| Crystal | Space group | Case | measured | Method | Remark | Result |
|---|---|---|---|---|---|---|
| Ti4C3 | R-3m | - | - | PET-OMat-S (machine-learned potential) | - | mean atomic volume 12.8 Å3/atom |
| IrRuNi6Si8 | Pm | - | - | MACE-MPA-0 (machine-learned potential) | - | bulk modulus B0 167 GPa |
| AlGaN2 | P3m1 | - | - | PBEsol | without LO-TO splitting | highest optical phonon frequency at Γ 813 cm^-1 |
| WTe2 | - | sheet | - | PBE | - | conduction band minimum below the vacuum level 3.62 eV |
| rutile NbO2 | P42/mnm | at 2 GPa | - | r2SCAN | - | electronic density of states near the Fermi level (within about 0.2 eV) 0.445 states/eV per atom |
| BiF3 | Fm-3m | - | volume = 12.09 Å³/atom (295 K, diffraction) | revPBE+D3 | - | mean atomic volume 12.3 Å3/atom |
| HfO3Zn | R3c | - | - | PBE | - | Debye temperature (elastic) 459.7 K |
| WC-type NNb | - | under biaxial strain of -0.75% in the (11-20) plane | - | SevenNet-l3i5 (machine-learned potential) | without LO-TO splitting | highest optical phonon frequency at Γ 554 cm^-1 |
| CsF2Na | P4/mmm | - | - | PBE+D3 | - | Voigt–Reuss–Hill shear modulus 15.02 GPa; modulus of elasticity (Hill average) 38.75 GPa; C11 51.10 GPa; C12 27.41 GPa; C13 14.56 GPa |
| AlGa2In3Sb6 | P31m | - | - | PBE | - | lowest optical-branch frequency at the BZ center (negative for an imaginary mode) 35.05 cm^-1 |
| As3Ga5P2 | R3m | - | - | PBEsol | - | density 4.877 g/cm^3; average nearest-neighbor distance 2.396 Å; a-axis lattice constant 3.940 Å; unit cell dimension c 48.27 Å; mean distance between the gallium site and the 4 closest atoms 2.413 Å |
| SSn5Te4 | I4/mmm | under biaxial strain of +1% in the (001) plane | - | PBE | doubtful | longest Te–X distance (X = first-shell neighbor) 3.332 Å |
| Zr3SiO8 | P-43m | +3.6% uniaxial strain along [110] | - | rigid-ion Morse (force field) | - | mean atomic volume 10.9 Å3/atom |
| O6ScSr2V | P4/mmm | - | - | PBE | - | electronic density of states near the Fermi level (within about 0.2 eV) 0.115 states/eV per atom |
| Heusler Co2FeSi | - | - | - | PBEsol | doubtful | electronic density of states near the Fermi level (within about 0.2 eV) 0.935 states/eV per atom; spin polarization near the Fermi level -59.97 % |
| BiGe2S5Sb | R3m | - | - | LDA | - | mean atomic volume 21.8 Å3/atom |
| BOs2Sb | P21 | - | - | PBE | - | density 13.05 g/cm^3; average nearest-neighbor distance 2.250 Å; a-axis lattice constant 4.242 Å; lattice parameter b 5.369 Å; unit cell dimension c 5.741 Å; β (conventional cell) 93.06 ° |
| CuGa2NaO4 | P-6m2 | - | - | r2SCAN | doubtful: it includes the strain energy of another functional's geometry | ΔHf -1.64 eV/atom |
| Li2MnNiO3 | P212121 | - | - | PBE+U | - | magnetic moment 0.00 Bohr magnetons per atom |
| BiFe2LaO6 | R3 | under biaxial strain of -1% in the (0001) plane | - | PBE | - | mean atomic volume 12.4 Å3/atom |
| Bi2FeO6Ru | C2/m | - | - | r2SCAN | - | electronic density of states near the Fermi level (within about 0.2 eV) 0.363 states/eV per atom; spin polarization near the Fermi level -84.38 %; largest local spin magnetic moment μ_spin 3.943 μ_B |
| SeTeZn2 | C2/m | - | - | LDA | doubtful: it includes the strain energy of another functional's geometry | ΔHf -0.18 eV/atom |
| Ag3Cd | P63/mmc | - | - | PBEsol | - | a-axis lattice constant 5.801 Å; unit cell dimension c 4.753 Å; density 10.45 g/cm^3; average nearest-neighbor distance 2.883 Å; min. Cd–1NN distance 2.901 Å; longest Cd–X distance (X = first-shell neighbor) 2.916 Å |
| GeN8Si5 | Pm | - | - | GFN1-xTB (tight binding) | - | me* 0.89 m0 |